In experiments on GdVO4 (I41/amd), the volume is 13.86 Å³/atom (293 K, diffraction). BLYP predicts that zircon gadolinium vanadate has an average volume per atom of 14.5 Å³/atom.
SCAN predicts that B3 K1 O9 Zn4 (space group P2/c) has an E_f of -2.13 eV atom⁻¹.
In the lab, BiO(IO3) (Pca21) shows a band gap of 3.0 eV (powder, UV-vis diffuse reflectance). r²SCAN+rVV10 with independent particles and HSE06's gap, where absorption reaches 1 per μm predicts that bismuth oxyiodate (space group Pca2_1) (r2SCAN+rVV10 optimized structure) (remark: by direct transitions alone, 0.32 eV above the indirect gap) has a calculated optical gap of 3.86 eV.
revTPSS gives filled skutterudite CeFe4P12 an average volume per atom of 13.5 Å³/atom.
In experiments on Lu5 Si3 (P63/mcm), the volume is 22.35 Å³/atom (diffraction). SCAN gives Lu5 Si3 (space group P6_3/mcm) an average volume per atom of 21.9 Å³/atom.
In experiments on SmAlO3 (Pnma), the static permittivity is 20.22 (by microwave dielectric measurement, on a dense polycrystal). revPBE gives samarium aluminate perovskite a static dielectric constant of 21.1.
r²SCAN0 predicts that TiOBr (space group Pmmn) has a Ti spin magnetic moment ms of 0.69 Bohr magnetons.
In the lab, Cd1 Ce1 Cs1 Se3 (Cmcm) shows a = 4.388, b = 15.758, c = 11.424 Å (153 K, diffraction, on the paper's own axes). revPBE+D3 gives Cd1 Ce1 Cs1 Se3 (space group Cmcm) a lattice parameter along the a axis of 4.359 Å, a b-axis lattice constant of 15.808 Å and a unit-cell parameter c of 11.313 Å.
As measured, Cd1 Cs1 Se3 Tb1 (Cmcm) has a band gap of 2.67 eV (single crystal, (010) face). LC-ωPBE gives Cd1 Cs1 Se3 Tb1 (space group Cmcm) (r2SCAN+rVV10 optimized structure) (remark: 4f levels left out) a calculated band-gap energy of 7.73 eV.
LC-ωPBE predicts that Bi1 O12 P3 Pb3 (space group Cc) (single point on the r2SCAN geometry) has a calculated band-gap energy of 10.24 eV.
In experiments on Ca3 Li1 O6 Os1 (R-3c), a = 9.274, c = 10.78 Å (290 K, diffraction). HSE06+D3 gives Ca3 Li1 O6 Os1 (space group R-3c) a lattice parameter along the a axis of 9.150 Å and a unit-cell parameter c of 10.598 Å.
HSEsol predicts that Mg1 O5 Te2 (space group Pbcn) (remark: of the electrons alone, at long wavelengths) has a refractive index n of 2.00 and a double refraction of 0.126.
Measurements on K3SmGa3B12S12I (P6322) find a = 12.921, c = 9.318 Å (293 K, diffraction). B3LYP gives K3SmGa3B12S12I (space group P6322) a lattice parameter along the a axis of 13.077 Å and a unit-cell parameter c of 9.490 Å.
As measured, Fe3Sn2 (R-3m) has an ordered moment of 2.02 μB (rhombohedral, for Fe, 4.2 K). r2SCAN predicts that kagome Fe3Sn2 (space group R-3m) has a Fe spin magnetic moment ms of 2.67 Bohr magnetons.
BLYP gives Fe1 La4 Sb2 Se10 (space group Pbcm) an E_f of -1.25 eV atom⁻¹.
Measurements on Cd3As2 (I41/acd) find a formation enthalpy of -38.1 kJ/mol (tetragonal, 298 K). r²SCAN+D3 gives cadmium arsenide (space group I4_1/acd) an E_f of -0.16 eV atom⁻¹.
PBEsol predicts that MnP-type iridium monosilicide has a magnetic moment per atom of 0.00 μB/atom.
Experiment gives Ni2MnSn (Fm-3m) a volume of 13.85 Å³/atom (diffraction). AM05 gives Heusler Ni2MnSn (space group Fm-3m) an average volume per atom of 13.2 Å³/atom.
PBE+D3 predicts that Re2P (space group Pnma) has an E_f of -0.39 eV atom⁻¹.
HSE06+D3 gives ErFeO3 orthoferrite a static dielectric constant of 23.6.
When Tl2O (R-3m) is measured, the volume is 22.51 Å³/atom (diffraction). LDA predicts that thallium(I) oxide (space group R-3m) has an average volume per atom of 21.1 Å³/atom.
B3LYP gives Fe1 Ge1 H6 O6 (space group P1) (remark: in the model cell's axes, which needn't be the real crystal's) a single-crystal elastic constant C11 of 138 GPa, a single-crystal elastic constant C12 of 35.4 GPa, a single-crystal elastic constant C13 of 38.8 GPa, a single-crystal elastic constant C33 of 152 GPa, a single-crystal elastic constant C44 of 38.1 GPa and a single-crystal elastic constant C66 of 39.2 GPa.
Measurements on TlI (Cmcm) find a formation enthalpy of -123.8 kJ/mol, or -0.6416 eV/atom (298 K). PBE0 gives CsCl-type thallium iodide an E_f of -0.72 eV atom⁻¹.
Measurements on LaGaO3 (Pnma) find a static permittivity of 25 (distorted perovskite). HSE06 predicts that orthorhombic lanthanum gallate has a static dielectric constant of 26.0.